DFT results

When CaHgOS [P63mc] is calculated with LDA, the Debye temperature from elastic constants is 220.2 K.
When ordered Sc₀.₅Al₀.₅N [#123] (+1.6% biaxial strain in (100), no Poisson relaxation) is calculated with AM05, the calculated energy band gap is 0.6 eV.
We ran PBE on Au₃MnB₂C₂ [#187] (remark: doubtful: it includes the strain energy of another functional's geometry) and found that its formation energy is 1.0 eV/atom.
We ran HSE06@PBE on Ge₃Hf₃N₈ [#5] and found that its calculated energy band gap is 2.9 eV.
We ran MACE-MPA-0 (machine-learned potential) on PbSc₂SrO₆ [#155] and found that its lowest ω_opt(Γ) (< 0 if imaginary) is -131.8 cm⁻¹.
When YSc2InN4 [R3m] (+0.75% biaxial strain in the (0001) plane) is calculated with r2SCAN (remark: doubtful), the hole conductivity effective mass (directional harmonic mean) is 0.574 m_0.
When ReMo₃S₅Se₃ [#156] (+0.8% isotropic strain within the (0001) plane) is calculated with LDA, the total magnetic moment per atom is 0.0 μ_B/atom.
When low quartz (silicon(IV) oxide) is calculated with BKS (force field), the energy relative to the C2/c phase is 47.00 meV/atom.
We ran vdW-DF-C09 on calcium copper ruthenate (CaCu₃Ru₄O₁₂) [#204] (remark: doubtful) and found that its volume is 10 Å3/atom. As measured, CaCu3Ru4O12 (Im-3) has a volume of 10.25 Å³/atom (diffraction).
When AsSbNP [#156] (at the lattice parameters of InSbNP) is calculated with PBE+D3(BJ), the calculated energy band gap is 0.0 eV.
When ScInN2 [P4/mmm] (+1.5% uniaxial strain along [001]) is calculated with MS2, the volume is 12 Å3/atom.
When TaNb5N6 [Pmm2] (+1% uniaxial strain along [100]) is calculated with PBE, the calculated energy band gap is 0.0 eV.